Computed values

Within GGA-PBE, AlBP2 (#12) is found to have an atomic volume of 14.8 Å^3/atom.

CsLuMn2O6 (P-6m2) (at 6 GPa) was studied in MACE-MPA-0 (machine-learned potential), where its atomic volume equals 12.0 Å^3/atom.

Within GFN1-xTB (tight binding), GaN (P63/mmc) is found to have an atomic volume of 11.3 Å^3/atom. In experiments on GaN (P63mc), the volume is 11.52 Å³/atom (diffraction).

α-quartz O2Si was studied in non-SCC DFTB (tight binding), where its atomic volume equals 12.3 Å^3/atom. In the lab, it shows a volume of 12.56 Å³/atom (diffraction).

rhombohedral Sb (R-3m) (+2.25% biaxial strain in the (0001) plane) was studied in r2SCAN meta-GGA, where its atomic volume equals 31.9 Å^3/atom. In the lab, unstrained Sb (R-3m) shows a volume of 29.99 Å³/atom (78 K, diffraction).

Within r2SCAN meta-GGA, CdO2Zn (#156) is found to have an atomic volume of 13.9 Å^3/atom.

Within PET-OMAD-S (machine-learned potential), CdGePAs (R3m) (-2% uniaxial strain along [0001]) is found to have an atomic volume of 24.0 Å^3/atom.

Within r2SCAN meta-GGA, AgCu2Sn (R-3m) is found to have an atomic volume of 15.8 Å^3/atom.

As3Ga4P (#160) ((0001)-plane biaxial strain: +0.5%) was studied in GFN1-xTB (tight binding), where its atomic volume equals 23.8 Å^3/atom.

Within GGA-PBEsol, LaNaSe6Ti2 (#38) is found to have an atomic volume of 24.7 Å^3/atom.

Within PBE+U, V3CoP4O16 (Pm) is found to have an atomic volume of 12.0 Å^3/atom.

Within GGA-PBEsol, Sc2AlP3 (P-6m2) (at 5 GPa) is found to have an atomic volume of 17.0 Å^3/atom.

cassiterite (O2Sn) ((001)-plane biaxial strain: -1%) was studied in GGA-PBEsol, where its atomic volume equals 12.1 Å^3/atom. As measured, unstrained O2Sn (P42/mnm) has a volume of 11.91 Å³/atom (diffraction).

rhombohedral GeTe ((10-10)-plane biaxial strain: -2.4%) was studied in r2SCAN meta-GGA, where its atomic volume equals 28.0 Å^3/atom. In the lab, unstrained GeTe (Fm-3m) shows a volume of 27.16 Å³/atom (diffraction).

T2 phase B2SiW5 was studied in GGA-PBEsol, where its atomic volume equals 12.5 Å^3/atom.

Within PET-OMAD-S (machine-learned potential), Ba3O9Ti2Zr (#123) ((001)-plane biaxial strain: -2.4%) is found to have an atomic volume of 12.9 Å^3/atom.

ZnS (Fm-3m) (at 12 GPa) was studied in GGA-PBEsol, where its atomic volume equals 14.4 Å^3/atom. Experiment gives ZnS (4-layer polytype, P63mc) at ambient pressure a volume of 19.81 Å³/atom (diffraction).

Within SevenNet-l3i5 (machine-learned potential), Al6NiRh2Ru3 (#71) is found to have an atomic volume of 13.3 Å^3/atom.

Within GGA-PBEsol, RbSn2P3O12 (R-3) (+1.6% uniaxial strain along [0001]) is found to have an atomic volume of 13.6 Å^3/atom. Experimentally, unstrained RbSn2P3O12 (R-3) has a volume of 13.39 Å³/atom (293 K, diffraction).

Within GGA-PBE, NbNi6Ta (#25) ((100)-plane biaxial strain: +1.5%) is found to have an atomic volume of 12.6 Å^3/atom.

Within r2SCAN+rVV10, cubic perovskite CsCaCl3 (Pm-3m) (-3% biaxial strain in the (110) plane) is found to have an atomic volume of 29.8 Å^3/atom.

α-AlNaO2 (#166) (ε_[1-100] = +0.5%, uniaxial) was studied in PBE+D3, where its atomic volume equals 9.5 Å^3/atom.

Within GGA-PBEsol, BaSrHf2O6 (Imm2) is found to have an atomic volume of 13.9 Å^3/atom.

BaO6SrTi2 (#99) ((001)-plane biaxial strain: -1.5%) was studied in optB88-vdW, where its atomic volume equals 12.7 Å^3/atom.